Calculated properties

Crystal	Space group	System	experiment	Functional	Remark	Result
CsTlSnCl6	F-43m	-	-	DFT-LDA	doubtful: the cell and its end members may not have kept one structure	energy of mixing from Tl2SnCl6 and Cs2SnCl6 in the Fm-3m structure 6.457 meV/atom
Si2CGe	P3m1	neutral Ge-on-Si antisite (site 5 of 6), 36-atom cell	-	DFT (PBE)	-	mean outward shift of the defect site's first shell of neighbours 0.368 Å; largest shift of a host atom 0.371 Å
ordered Sc0.25In0.5Ga0.25N	R-3m	(11-20) face, 4.8 Å thick	-	r2SCAN0	doubtful: the step to a band edge, which was taken from another method's bands, may not hold here	theoretical band gap 0.7 eV
CoNi3Si8	Pm-3m	neutral missing nickel atom, 24-atom simulation cell	-	DFT (PBE)	-	density of states within about 0.4 eV of the Fermi level 0.274 states/eV per atom
YAlO3	R3	P substituting for O (next to 2 Al), 16.7% P	-	DFT-LDA	-	net spin moment of the cell 1 μB; largest spin moment on one atom 0.309 μB
NiPt	-	thin film exposing the (110) face, slab thickness ca. 8 Å, Miller indices {100} referred to the underlying cubic lattice	-	DFT (PBE)	-	lattice constant a 3.624 Å; lattice constant b 3.845 Å; mean distance to the nearest neighbour 2.593 Å; height between the outermost atoms 5.699 Å
In3Te4	Fd-3m	neutral In vacancy (4-fold site), 28-atom cell, In-rich	-	r2SCAN+D3(BJ)-ATM	doubtful: it includes the strain energy of another functional's geometry	formation energy 0.1 eV
VMoCoNi3	C2	-	-	PET-OMat-S (machine-learned potential)	-	transverse speed of sound in a polycrystal 3.102 km/s; elastic Debye temperature 454.4 K
ordered Ga1.5Al0.5O3	R3	-	Ga1.5Al0.5O3 (alloy, monoclinic beta, C2/m): band gap = 5.15 eV (film, XPS energy loss onset)	HSE06@PBE	-	theoretical widest gap near the Fermi level 4.666 eV; theoretical gap between filled and empty levels 4.666 eV
CdZnAsI	R3m	-	-	PET-MAD-S 1.6 (machine-learned potential)	-	lowest optical phonon at the zone centre (negative if imaginary) 44.03 cm⁻¹
beta-InSe	-	2D sheet, N = 3 layers	bulk InSe (P63/mmc): band gap = 1.27 eV (300 K, optical absorption)	PBEsol+D3	-	theoretical smallest direct gap 0.902 eV
CoPtSi4	R-3m	Fe substituting for Co, 1 in 4	-	MACE-MPA-0 (machine-learned potential)	-	substitution energy 0.4 eV